Task: estimate the r2SCAN+D3(BJ)-ATM result for monoclinic O3 Sr1 V1 (P21/m).
Answer: volume per atom 15.0 A^3/atom
In experiments on O3 Sr1 V1 (Pm-3m), the volume is 11.33 Å³/atom (diffraction).

Task: estimate the PET-MAD-S 1.6 (machine-learned potential) result for LaSc2Ga4 (Immm).
Answer: volume per atom 21.7 A^3/atom

Q: What does TM give for Cs4PdPtTe4 (C2/m)?
A: The volume per atom is 37.4 A^3/atom.

Q: What does GGA-PBEsol give for tetragonal Pt1 Si1 Sr1 (P4/nmm)?
A: The volume per atom is 22.9 A^3/atom.

Task: estimate the GGA-PBEsol result for tetragonal Au3 Mg1 Zr2 (P4/mmm).
Answer: volume per atom 18.4 A^3/atom

Q: What does SevenNet-l3i5 (machine-learned potential) give for In5AlAs3Sb3 (Amm2)?
A: The volume per atom is 26.4 A^3/atom.

Task: estimate the r2SCAN+D3(BJ)-ATM result for tetragonal Cu1 Ga5 Ti4 (P4/m).
Answer: volume per atom 14.9 A^3/atom

Q: What does rVV10 give for VSn3S3Se5 (Pm)?
A: The volume per atom is 25.0 A^3/atom.

Q: What does MACE-MPA-0 (machine-learned potential) give for hexagonal Rh2 Sr1 (P63/mmc)?
A: The volume per atom is 19.5 A^3/atom.

Task: estimate the N12 result for tetragonal Ir1 La1 Mg1 Si2 (I-4m2).
Answer: volume per atom 17.8 A^3/atom

Task: estimate the PET-OMat-S (machine-learned potential) result for orthorhombic Cu2 In3 Ni2 (Fmm2).
Answer: volume per atom 15.5 A^3/atom

Q: What does PET-OMat-S (machine-learned potential) give for Cu3Au-type NbIr3?
A: The volume per atom is 15.2 A^3/atom.
In the lab, it shows a volume of 14.72 Å³/atom (diffraction).